First-principles data

Experiment gives unstrained Zr2CS (211 MAX phase, hexagonal, P63/mmc) a resistivity of 176 μΩ cm (ceramic, 99.2% dense, 293.15 K, four-probe). DFT-PBEsol gives Zr2CS MAX phase in P63/mmc (under biaxial strain of -1.5% in the (10-10) plane) a resistivity ρ at 300 K of 14.0 uOhm cm.
DFT (r2SCAN) predicts that Ti2InN in R-3m has a resistivity ρ at 300 K of 42.1 uOhm cm.
DFT-PBEsol predicts that CaCuGe in P-6m2 (on the lattice of SrCuGe) has a resistivity ρ at 300 K of 21.0 uOhm cm.
DFT-PBEsol predicts that YTa2Ge2 in I4/mmm has a resistivity ρ at 300 K of 12.2 uOhm cm.
DFT-PBEsol predicts that Au2Sn in I4/mmm has a resistivity ρ at 300 K of 11.8 uOhm cm.
DFT (r2SCAN) gives Hf2Ti2CN in Pm a resistivity ρ at 300 K of 27.8 uOhm cm.
DFT-PBEsol predicts that PtCu2Al4 in Cmmm has a resistivity ρ at 300 K of 9.0 uOhm cm.
DFT (r2SCAN) gives ZrIrGa5 in P4/mmm a resistivity ρ at 300 K of 29.8 uOhm cm.